1. AlBNP (P-6m2, No. 187), +1% biaxial strain in the (0001) plane: PBE+D3(BJ) volume per atom 14.3 Å3/atom
2. TaSnSe4, sheet: PBE electron work function 5.21 eV
3. MgSnO2 (P4/nmm): PBE0 calculated E_gap 3.49 eV
4. WMo3N4 (C2/m), +3% uniaxial strain along [010], other dimensions held: r2SCAN calculated E_gap 0.00 eV
5. AlB2N2P (Cm, No. 8), -1.5% uniaxial strain along [001]: PBE+D3(BJ) strain energy 0.363 meV/atom, σ_uniaxial (tensile > 0) -0.462 GPa
6. In2Al3PAs4 (Cm, No. 8): r2SCAN hole conductivity effective mass (directional harmonic mean) 0.401 mₑ
7. PbFe2O4 (Cc, No. 9): PBE magnetization M 0.00 μB/atom
8. Pb2BiTaO6 (Amm2, No. 38), +3% biaxial strain in the (100) plane: PET-OMat-S (machine-learned potential) volume per atom 18.7 Å3/atom
9. CPb3 (P-4m2, No. 115), +2% biaxial strain in the (001) plane: PBEsol lattice constant a 3.634 Å, c-axis length 8.338 Å, mass density 9.556 g/cc, mean nearest-neighbour (NN) spacing 2.544 Å, shortest center-to-vertex distance in the C coordination polyhedron 2.282 Å, maximum first-shell bond length around carbon 2.282 Å
10. titanium orthosilicate (F-43m, No. 216), +2.4% shear strain between [110] and [001]: PBE min. optical phonon freq. at Γ (imag. as negative) -26.58 1/cm
11. InBN2 (P-6m2, No. 187): rVV10 formation enthalpy 1.14 eV atom⁻¹
12. InGaAsSb (P3m1, No. 156), +0.5% biaxial strain in the (0001) plane: PBE near-Fermi-level density of states (DOS, window half-width ≈ 0.2 eV) 0.119 states/eV per atom, strain energy 0.402 meV/atom, avg. in-plane stress (+ = tension) 0.452 GPa
13. Ta3NbO10 (Pm, No. 6): revPBE volume per atom 14.2 Å3/atom
14. MgCdAlGa3O8 (R3m, No. 160): HSE06@PBE calculated smallest direct gap 4.154 eV
15. Au3Zn (Pm-3m, No. 221): PBEsol volume per atom 16.3 Å3/atom; vs experiment: Au3Zn (Cmce): volume = 16.26 Å³/atom (diffraction)
16. elpasolite cesium sodium indium chloride, -1.6% biaxial strain in the (001) plane: PBEsol m_e* 0.42 mₑ